| compound | symmetry | case | functional | remark | top zone-centre optical mode [cm-1] | expt. |
|---|---|---|---|---|---|---|
| BaSrAgBi | F-43m, #216 | under 6 GPa pressure | DFT (r2SCAN) | without LO-TO splitting | 117 | - |
| IrPd | P4/mmm, #123 | - | PET-OMat-S (machine-learned potential) | without LO-TO splitting | 203 | - |
| ordered Sn0.25Ge0.75Pb2 | P3m1, #156 | - | PET-MAD-S 1.6 (machine-learned potential) | without LO-TO splitting | 182 | - |
| SnGeSe4 | C2 | -3% uniaxial strain along [100] | DFT (PBEsol) | without LO-TO splitting | 277 | - |
| anatase-type TaNO | - | (001) in-plane biaxial strain of -1.5% | DFT (PBEsol) | without LO-TO splitting | 773 | unstrained TaNO (P21/c): highest zone-centre phonon 835 cm⁻¹ (powder, Raman at ambient conditions) |
| In2CN2O2 | P63/mmc, #194 | - | DFT (r2SCAN) | without LO-TO splitting | 2227 | - |
| Cd2InGa3O8 | R-3m, #166 | - | DFT (PBEsol) | without LO-TO splitting | 656 | - |
| CaAuH3 | R3m, #160 | - | DFT-LDA | doubtful: it relaxed to a cell whose proportions differ from the given one's by over 8%; without LO-TO splitting | 1747 | - |